Calculated properties

Task: estimate the PBEsol+DMFT result for Co<sub>4</sub>GeMn<sub>3</sub> (I4/mmm) (biaxial ε<sub>∥</sub> = +0.8%, (100) plane).
Answer: largest long-lived d-shell local moment in the paramagnetic state 3.386 μB and largest unscreened (instantaneous) d-shell local moment 3.574 μB

Task: estimate the DFT (PBEsol) result for ordered Sc<sub>0.4</sub>In<sub>0.2</sub>Ga<sub>0.4</sub>N (I4mm).
Answer: formation energy -0.77 eV per atom

Task: estimate the DFT (PBEsol) result for ordered VW<sub>0.5</sub>Mo<sub>0.5</sub> (Fm-3m).
Answer: mean atomic volume 14.1 Å³/atom

Q: What does r2SCAN+SOC give for Pd6In3Mg2Ga (Cmmm)?
A: The mean atomic volume is 16.3 Å³/atom.

Q: What does OFR2 give for IrSr<sub>2</sub> (Fm-3m)?
A: The electronic density of states near the Fermi level (within about 0.4 eV) is 0.682 states/eV per atom.

Task: estimate the r2SCAN meta-GGA result for BaNa<sub>2</sub>S<sub>4</sub>Si (I-42m).
Answer: mean atomic volume 24.6 Å³/atom

Task: estimate the HSE06 hybrid DFT result for TiNiCuAl (F-43m) (-0.5% biaxial strain in the (001) plane) (remark: without LO-TO splitting).
Answer: highest Γ-point phonon frequency 314 cm^-1

Q: What does DFT (PBEsol) give for CaTi2O5 (C2)?
A: The formation energy is -3.17 eV per atom.

Task: estimate the DFT (PBEsol) result for beta-Mo<sub>2</sub>O<sub>8</sub>Zr (+2% strain along [100], no Poisson relaxation).
Answer: static dielectric constant 14.9

Q: What does r2SCAN meta-GGA give for C<sub>3</sub>Ti<sub>2</sub>V (P-3m1)?
A: The formation energy is -0.90 eV per atom.

Task: estimate the MVS result for Cl<sub>2</sub>HfI<sub>4</sub>K<sub>2</sub> (C2/m) (+2.4% uniaxial strain parallel to [001]).
Answer: calculated band gap 2.90 eV

Q: What does LAK give for Ru<sub>5</sub>Ti (P-62m)?
A: The mean atomic volume is 14.4 Å³/atom.

Task: estimate the r2SCAN meta-GGA result for KLi<sub>2</sub>S<sub>2</sub>SbSe<sub>2</sub> (Fmm2).
Answer: mass density 3.198 g/cc, mean nearest-neighbour (NN) spacing 2.549 angstrom, a 9.646 angstrom, lattice parameter b 9.845 angstrom, c-axis length 8.678 angstrom and mean nearest-neighbour (NN) distance of selenium for a coordination number of 3 2.577 angstrom

Task: estimate the rev-vdW-DF2 result for C<sub>4</sub>Pb<sub>7</sub>Si<sub>3</sub> (R3m).
Answer: formation energy 0.84 eV per atom

Task: estimate the DFT (PBEsol) result for wurtzite AlAs (pressure: 3 GPa).
Answer: mean atomic volume 22.1 Å³/atom
In experiments on AlAs (F-43m) at ambient pressure, the volume is 22.67 Å³/atom (diffraction).

Q: What does AM05+SOC give for NiAs-type STi?
A: The electronic density of states near the Fermi level (within about 0.2 eV) is 0.555 states/eV per atom and the ⟨v<sub>F</sub>⟩ is 2.781 10⁵ m/s.